Simulation summary

At the r2SCAN meta-GGA level, tetragonal Sn₂GeSiO₈ (No. 82) shows a formation energy from the elements of -2.02 eV per atom. At the PET-OMat-S (machine-learned potential) level, monoclinic Fe₃NiSb₃As₅ (No. 6) shows a formation energy from the elements of -0.13 eV per atom. At the DFT (PBEsol) level, TaNiGeSi (Pmn21) shows a formation energy from the elements of -0.23 eV per atom. At the SevenNet-0 (machine-learned potential) level, rhombohedral tetraaluminium tricarbide (No. 166) shows a formation energy from the elements of -0.15 eV per atom. When Al4C3 (R-3m) is measured, the formation enthalpy is -208.8 kJ/mol (298 K). At the PET-MAD-S 1.6+D3(BJ) (machine-learned potential) level, β-trisilicon tetranitride (No. 176) (relaxed from P63) shows a formation energy from the elements of -1.36 eV per atom. Experimentally, it has a formation enthalpy of -828 kJ/mol (powder, 298.15 K, fluorine combustion calorimetry). At the PET-OMAD-S (machine-learned potential) level, tetragonal In₂AlSb₃ (No. 119) shows a formation energy from the elements of -0.08 eV per atom. According to SevenNet-l3i5 (machine-learned potential), rhombohedral PbGeO₃ (lead metagermanate) (No. 161) has a formation energy from the elements of -1.31 eV per atom. According to WC, W3Co3SnGeSi2 (Pm) (remark: doubtful: it includes the strain energy of another functional's geometry) has a formation energy from the elements of -0.03 eV per atom.